Calculated properties

optB88-vdW run on Cd3MgSSe3 [R3m], [1-100]–[11-20] shear strain: +3.6% finished: mean electron effective mass = 0.10 electron masses
GGA-PBEsol run on HfN3NbTi [P-3m1], -1.5% [0001] uniaxial strain finished: density of states within about 0.4 eV of the Fermi level = 0.393 states/eV per atom, energy relative to the unstrained cell = 2.146 meV/atom, uniaxial stress, positive in tension = -4.513 GPa
MACE-MPA-0 (machine-learned potential) run on Pb3C2Ge [Cm] finished: bulk modulus = 56 GPa
r²SCAN run on M-type LuTaO4 [C2/c], at 5 GPa finished: theoretical band gap = 4.54 eV
GGA-PBE run on MoO6Re [P4/mmm], +1% biaxial strain parallel to (001) finished: volume = 14.0 Å³ per atom
revTPSS run on Al2PSb [R3m], +1% biaxial strain parallel to (0001) finished: lowest optical phonon at the zone centre (negative if imaginary) = 70.08 cm⁻¹
GGA-PBE run on PdPtNi2 [P2/m] finished: density = 12.93 g/cm³, mean distance to the nearest neighbour = 2.632 Å, lattice constant a = 4.513 Å, lattice constant b = 2.711 Å, lattice constant c = 4.685 Å, β of the conventional cell = 110.2 °
mBJ run on Al2Ga3N5 [I-4m2], +1% [100] uniaxial strain finished: theoretical band gap = 3.34 eV [experiment: Al0.4Ga0.6N (alloy, wurtzite, P63mc): band gap 4.22 eV (film, 295 K, optical transmission)]
rev-vdW-DF2 run on HfS4V [P-3m1], -1.2% biaxial strain parallel to (0001) finished: lattice constant a = 3.410 Å, lattice constant c = 11.44 Å, density = 5.155 g/cm³, mean distance to the nearest neighbour = 2.449 Å, shortest distance from S to its first shell of neighbours = 2.396 Å, longest distance from S to its first shell of neighbours = 2.502 Å
MEAM (force field) run on wurtzite aluminium nitride [P63mc], -1% biaxial strain parallel to (0001) finished: energy relative to the unstrained cell = 2.389 meV/atom, mean in-plane stress, positive in tension = -3.739 GPa
PET-OMAD-S (machine-learned potential) run on Nb3Al5 [Pmmm] finished: shear modulus (Hill average) = 79.38 GPa, Young's modulus (Hill average) = 197.5 GPa, Poisson's ratio (Hill average) = 0.244, longitudinal speed of sound in a polycrystal = 6.623 km/s, transverse speed of sound in a polycrystal = 3.853 km/s, elastic Debye temperature = 504.5 K
r²SCAN run on Ba2LaO6Ru [R-3], external pressure of 1.5 GPa finished: net magnetic moment = 0.30 μB per atom